crystal  space group  system  functional  remark  result  experiment
MnCoNi6  P4/mmm  +0.8% (001) biaxial strain  GGA-PBEsol  -  density of states N(E) averaged over approximately E_F ± 0.2 eV 1.192 states/eV per atom; DOS spin polarization near E_F -61.39 %; maximum spin magnetic moment on a single atom 3.245 μB; strain energy 1.081 meV atom⁻¹; half-trace of the in-plane stress tensor (compression negative) 2.057 GPa  -
HfTaTe4  -  nanosheet, in-plane ε_xx = ε_yy = +1%  GGA-PBE  -  theoretical energy gap 0.00 eV  -
calcium chloride  -  nanosheet, uniaxially strained in-plane by -1.5%, normal to a shortest lattice vector  GGA-PBEsol  -  strain energy 0.825 meV atom⁻¹; in-plane uniaxial stress (+ tensile, − compressive) -0.366 N/m  -
Ga2AlN3  P3m1  P3m1 ordering, 33% unlike pairs  GGA-PBEsol  -  theoretical energy gap 2.41 eV  Ga2AlN3 (alloy, P63mc): band gap = 4.09 eV (film, photoluminescence peak)
Bi2FeAlO6  R3  -  BLYP  doubtful  hole effective mass (harmonic mean over directions) 4.203 m_e  -
Cd5S3Te2  R3m  -  PET-OMat-S (machine-learned potential)  -  Hill shear modulus 14.51 GPa; VRH Young's modulus 39.18 GPa; elastic modulus C11 63.19 GPa; elastic modulus C12 35.28 GPa; elastic modulus C13 30.43 GPa; elastic modulus C33 75.37 GPa  -
GeSiO4  R-3m  -  GGA-PBE  -  formation enthalpy -2.11 eV/atom  -
SrPb3  Pm-3m  -3% (001) biaxial strain  r2SCAN meta-GGA  -  theoretical energy gap 0.00 eV  unstrained SrPb3 (Pm-3m): band gap = 0 eV (a metal, no gap)
CsMnHfF7  Cmcm  -  PBE+U  -  unit-cell edge length a 6.713 Å; lattice constant b 11.46 Å; length of lattice vector c 8.456 Å  -
Cs2MnSnTe4  Fddd  -  MACE-MPA-0 (machine-learned potential)  -  average volume per atom 44.5 Å^3/atom  volume = 41.67 Å³/atom (diffraction)
Li4NaF5  R-3m  -  PET-MAD-S 1.6 (machine-learned potential)  -  K_0 66 GPa  -
zinc telluride  F-43m  +2.4% (001) biaxial strain  DFT-LDA  -  theoretical energy gap 1.10 eV  unstrained ZnTe (sphalerite, F-43m): band gap = 2.25 eV (at Γ)
LiCrW2O8  C2/c  -  PBE+U  -  net magnetic moment μ 0.25 Bohr magnetons per atom  -
WC-type molybdenum phosphide  -  uniaxial strain ε = +1.6% along [0001]  PET-OMAD-S (machine-learned potential)  -  strain energy 3.013 meV atom⁻¹; stress along the uniaxial loading direction (positive for tension) 4.314 GPa  -
Ti2NiCN2  P3m1  -  PET-OMat-S (machine-learned potential)  -  average volume per atom 10.2 Å^3/atom  -
Ga2AlAsSb2  Imm2  -  GGA-PBEsol  doubtful: the gap is so narrow that the bands may be crossed or inverted  theoretical E_g (direct) 0.022 eV  -
Ga3AlN2Sb2  Cmm2  -  DFT-LDA  -  density of states N(E) averaged over approximately E_F ± 0.2 eV 0.302 states/eV per atom  -
RbKRe4As4  C2/m  +1% (010) biaxial strain  GGA-PBE  -  theoretical energy gap 0.00 eV  -
W2ReO9  Cmmm  +0.75% uniaxial strain along [100]  GGA-PBE  -  average volume per atom 14.0 Å^3/atom  -
EuCu4P2  P42/mnm  -  PBE+U  -  net magnetic moment μ 0.99 Bohr magnetons per atom  -
SnZr2CGe2  I-4m2  -  GGA-PBEsol  -  density of states N(E) averaged over approximately E_F ± 0.2 eV 0.425 states/eV per atom  -
Lu2TaNbO8  P2  -  HSE06 hybrid DFT  -  theoretical energy gap 5.10 eV  -
Ge2SiC  Pmm2  uniaxial strain ε = -2% along [010]  PET-MAD-S 1.6 (machine-learned potential)  doubtful: it relaxed to a cell whose proportions differ from the given one's by over 8%  lowest q = 0 optical phonon frequency ν_opt (minus sign if imaginary) 146.0 1/cm  -
KScSTe  R3m  -  GGA-PBE  -  theoretical energy gap 0.75 eV  -